Compound  Space group  Case  Functional  Remark  Result  measured
ScGe2SbS5  P3m1  -  rev-vdW-DF2  -  hole effective mass (harmonic mean over directions) 0.776 m0  -
aluminum nitride  Fm-3m  at 1.5 GPa  PBE0+D3(BJ)  -  calculated band gap E_g 6.86 eV  AlN (P63mc) at ambient pressure: band gap 6.28 eV
Sn3Ge3Si4  Imm2  -  LAK  -  volume per atom 26.1 A^3/atom  -
MoW3S3Se5  P3m1  -1% uniaxial strain along [11-20]  SevenNet-l3i5+D3(BJ) (machine-learned potential)  -  volume per atom 18.9 A^3/atom  -
Cu4NH  P-43m  -2.4% biaxial strain in the (001) plane  PET-OMat-S (machine-learned potential)  -  volume per atom 10.8 A^3/atom  -
CuAgO  Cmme  -  DFT-PBE  -  unit-cell parameter a 6.065 angstrom; b-axis lattice constant 7.430 angstrom; c-axis length 4.217 angstrom; theoretical density 6.550 g/cc; mean nearest-neighbour distance 1.939 angstrom  -
cubic double perovskite strontium chromium rhenium oxide  -  -3.6% biaxial strain in the (111) plane, other dimensions held  DFT-PBEsol  doubtful  net spin moment 0.10 μB/atom  Sr2CrReO6 (Fm-3m): saturation moment per atom 0.129 μB (film, magnetometry)
AlYScN3  Imm2  -  DFT-PBE  -  calculated smallest valence-to-conduction band gap at the same k-point 1.127 eV  -
MgZn  P-6m2  -0.75% biaxial strain in the (0001) plane  DFT-PBE  -  mean density of states in a window of roughly ±0.2 eV centred on E_F 0.291 states/eV per atom; mean carrier speed at the Fermi energy 10.82 10⁵ m/s  -
GeSiCSn  P3m1  -  rev-vdW-DF2  -  formation energy from the elements 0.42 eV/atom  -
BaAlSi  P-6m2  -1% biaxial strain in the (0001) plane  DFT-r2SCAN  -  perpendicular strain ε_⊥ along the (0001) normal 0.514 %  -
MoS2  -  sheet, -1.6% biaxial strain in its plane  PET-OMAD-S (machine-learned potential)  without LO-TO splitting  highest-frequency Γ mode without LO–TO splitting 469 cm⁻¹  -
NaRbHI  P4mm  -1% uniaxial strain along [001]  DFT-PBE  -  lowest zone-center optical phonon frequency (negative if imaginary) 33.50 cm⁻¹; mean electronic dielectric constant ε_∞ 2.789; orientationally averaged refractive index in the long-wavelength limit 1.670; optical birefringence (extraordinary minus ordinary) -0.049  -
Cu2Co3Ni3  P4mm  -  EAM (force field)  -  bulk modulus K 168 GPa  -
Fe2BiScO6  R3  -  MACE-MPA-0 (machine-learned potential)  -  Voigt–Reuss–Hill shear modulus 54.26 GPa; Young's modulus (Voigt–Reuss–Hill average) 143.1 GPa; elastic stiffness c11 238.2 GPa; elastic stiffness c12 123.3 GPa; elastic stiffness c13 80.94 GPa; elastic stiffness c33 171.1 GPa  -
CuCdO2  P-4m2  -  DFT-PBE  -  mean density of states in a window of roughly ±0.2 eV centred on E_F 0.264 states/eV per atom; mean carrier speed at the Fermi energy 4.514 10⁵ m/s; Voigt–Reuss–Hill shear modulus 35.47 GPa; Young's modulus (Voigt–Reuss–Hill average) 97.02 GPa; elastic stiffness c11 244.9 GPa; elastic stiffness c12 194.9 GPa  -
Pb2SbTaS6  C2/m  -  LAK  doubtful: it includes the strain energy of another functional's geometry  formation energy from the elements -0.69 eV/atom  -
CuAl  Pm-3m  -  DFT-PBE  -  mean density of states in a window of roughly ±0.2 eV centred on E_F 0.347 states/eV per atom; mean carrier speed at the Fermi energy 9.033 10⁵ m/s  -
Pt3NiGeSi3  Pm  at 5 GPa  DFT-PBEsol  -  unit-cell parameter a 5.445 angstrom; b-axis lattice constant 3.538 angstrom; c-axis length 5.855 angstrom; theoretical density 11.79 g/cc; mean nearest-neighbour distance 2.367 angstrom; min. Ni–1NN distance 2.343 angstrom  -
Nb7TaC4N4  C2  -  DFT-r2SCAN  -  unit-cell parameter a 8.291 angstrom; b-axis lattice constant 10.41 angstrom; c-axis length 5.724 angstrom; theoretical density 8.687 g/cc; mean nearest-neighbour distance 2.231 angstrom; β angle of the conventional unit cell 133.6 degrees  -
ZnCdMgTe3  P3m1  -  DFT-PBEsol  -  bulk modulus K 41 GPa  -
Fe2Pt3Co3  R3m  -  DFT-PBE  -  theoretical density 13.61 g/cc; mean nearest-neighbour distance 2.559 angstrom; unit-cell parameter a 2.700 angstrom; c-axis length 50.67 angstrom; mean distance d_avg of the 12 nearest atoms from the Fe site 2.619 angstrom  -
SrCaTi2O6  I-42m  -3.6% biaxial strain in the (001) plane, other dimensions held  DFT-r2SCAN  doubtful  effective mass of electrons 0.91 m0  -
titanium dioxide-II  -  +2.4% biaxial strain in the (010) plane  DFT-PBEsol  -  unit-cell parameter a 4.650 angstrom; b-axis lattice constant 5.371 angstrom; c-axis length 5.003 angstrom; theoretical density 4.245 g/cc; mean nearest-neighbour distance 1.892 angstrom; min. Ti–1NN distance 1.892 angstrom  TiO2 (Pbcn): a = 4.531, b = 5.501, c = 4.906 Å (powder, on the paper's own axes); unstrained TiO2 (columbite TiO2-II, Pbcn): density 4.33 g/cm³